Calculated properties

| Crystal | Space group | System | observed | Method | Remark | Result |
|---|---|---|---|---|---|---|
| ScGaInAlO6 | #8 | - | - | PBE | - | calculated min. direct gap 3.055 eV |
| Cu2O | Pn-3m | - | volume = 12.96 Å³/atom (diffraction) | MS2 | - | mean atomic volume 13 Å³ per atom |
| chalcopyrite copper aluminum disulfide | - | +1% uniaxial strain parallel to [100] | unstrained CuAlS2 (chalcopyrite, I-42d): band gap = 3.49 eV (300 K, direct, electroreflectance) | PBEsol | - | calculated min. direct gap 1.558 eV |
| Ge3Si3N8 | R3 | +1.2% biaxial strain in the (10-10) plane | - | PBE | - | c-axis length 5.865 Å; ρ 4.540 g/cm3; mean NN distance 1.781 Å; shortest Ge–X distance (X in the first shell) 1.826 Å; maximum distance from Ge to its first-shell neighbors 1.890 Å; out-of-plane strain normal to (10-10) -0.781 % |
| ilmenite magnesium titanate | - | - | - | revPBE | doubtful | average electron effective mass 3.78 m_e |
| 2H epsilon-gallium selenide | - | - | volume = 24.14 Å³/atom (diffraction) | MACE-MPA-0+D3(BJ) (machine-learned potential) | - | mean atomic volume 25 Å³ per atom |
| SnSeTe | #156 | - | - | rev-vdW-DF2 | - | ρ 6.452 g/cm3; mean NN distance 2.924 Å; unit-cell edge length a 4.178 Å; c-axis length 5.539 Å; mean Sn-site bond distance (CN = 6) 2.944 Å |
| rock salt magnesium selenide | #225 | - | - | PBEsol | - | mh* (harmonic average over directions) 0.344 m_e |
| CoRh2Ni3Al6 | #25 | - | - | SevenNet-0 (machine-learned potential) | - | arithmetic mean of the Voigt and Reuss shear moduli 34.32 GPa; Young's modulus (Voigt–Reuss–Hill average) 96.09 GPa |
| Sc2GeSiO7 | #8 | - | - | PBE | - | average electron effective mass 2.39 m_e |
| Cs2Nb2I3Br3 | #38 | - | - | HSE06@PBE | - | calculated band gap 1.4 eV |
| GdB3C3 | #160 | - | - | r2SCAN | - | magnetization M 1.0 μB per atom |
| RhCuAl2 | C2/m | - | - | PBE | doubtful: it includes the strain energy of another functional's geometry | formation energy per atom -0.4 eV per atom |
| BiScSTe2 | - | two-dimensional (2D) nanosheet, biaxial strain ε∥ = +2% | - | PBEsol | - | average electron effective mass 0.14 m_e |
| InAl3Sb2As2 | Amm2 | - | - | r²SCAN+D3(BJ) | - | arithmetic mean of the Voigt and Reuss shear moduli 34.16 GPa; Young's modulus (Voigt–Reuss–Hill average) 86.70 GPa; polycrystalline Poisson's ratio ν (Hill average) 0.269; Vickers hardness (empirical model) 5.158 GPa; aggregate compressional wave velocity VP 4.886 km s⁻¹ |
| TaNb3N4 | Pmm2 | +3% uniaxial strain along [010], other dimensions held | - | PBE | - | mean NN distance 2.251 Å; shortest Ta–X distance (X in the first shell) 2.246 Å; maximum distance from Ta to its first-shell neighbors 2.247 Å |
| HfSi2C2Sn | #156 | - | - | PET-MAD-S 1.6 (machine-learned potential) | - | formation energy per atom 0.1 eV per atom |
| AgZn3 | #187 | (0001) biaxial strain, ε = +2.4% | - | optB88-vdW | - | mean in-plane stress σ∥ (positive = tensile) 2.162 GPa |
| SrSc2ZrO6 | #123 | - | - | PBEsol | - | ρ 4.881 g/cm3; mean NN distance 2.122 Å; unit-cell edge length a 3.914 Å; c-axis length 8.099 Å; mean Sr-site bond distance (CN = 4) 2.768 Å |
| Ga3Al3AsP5 | #1 | +3% shear, axes [100] and [001] | - | HSE06@PBE | - | calculated min. direct gap 2.109 eV |
| Fe2PtNi9 | #123 | (001) biaxial strain, ε = +1% | - | PBEsol | - | out-of-plane strain normal to (001) -1.189 % |
| Rh3AgB4 | #25 | +1.5% uniaxial strain parallel to [001] | - | PBE | doubtful | unit-cell edge length a 3.608 Å; lattice parameter b 3.712 Å |
| rock salt hafnium carbide | #225 | - | - | SCAN | - | mean atomic volume 12 Å³ per atom |
| ferric oxide (Fe2O3) | #167 | ε = -3% along [0001], all other strain components zero | unstrained Fe2O3 (α (hematite), R-3c): saturation moment per atom = 0.002 μB (in a saturating field, along perpendicular to [111], weak ferromagnetic moment of canted antiferromagnet) | PBE | - | magnetization M 0.4 μB per atom |
| WMoS3Se | #156 | (0001) biaxial strain, ε = -0.8% | - | PBEsol0 | - | calculated min. direct gap 2.465 eV |
| yttrium disilicide (YSi2) | #191 | +3% (0001) biaxial strain, out-of-plane dimension fixed | - | PBEsol | without LO-TO splitting | highest-frequency Γ mode without LO–TO splitting 348 1/cm |
| AgIn4AuSn4 | C2 | +1.6% biaxial strain in the (010) plane | - | PBEsol | - | unit-cell edge length a 6.527 Å; lattice parameter b 11.72 Å; c-axis length 6.465 Å; ρ 8.320 g/cm3; mean NN distance 2.845 Å; shortest Ag–X distance (X in the first shell) 2.847 Å |
| MgCdSn2S4 | #38 | - | - | PBE | - | ρ 3.561 g/cm3; mean NN distance 2.553 Å; unit-cell edge length a 3.770 Å; lattice parameter b 10.98 Å; c-axis length 11.32 Å; first-shell ⟨d⟩ at the S site 2.941 Å |
| Cd2AsI | #156 | - | - | LDA | - | formation energy per atom -0.3 eV per atom |
| CrSi | P213 | - | a = 4.62 Å (B20 (FeSi type)), density = 5.43 g/cm³ (cubic, theoretical density) | PBE | - | unit-cell edge length a 4.595 Å; ρ 5.481 g/cm3; mean NN distance 2.312 Å; closest interatomic contact involving chromium 2.312 Å |
| MnGaAlS4 | - | sheet, +4.5% uniaxial strain in its plane, at right angles to a shortest lattice vector, other dimensions held | - | MACE-MPA-0 (machine-learned potential) | - | total energy per atom referenced to zero strain 9.557 meV per atom; in-plane uniaxial stress (+ tensile, − compressive) 3.752 N/m |
| SnPbGe2 | #160 | - | - | PET-OMAD-S (machine-learned potential) | without LO-TO splitting | highest-frequency Γ mode without LO–TO splitting 213 1/cm |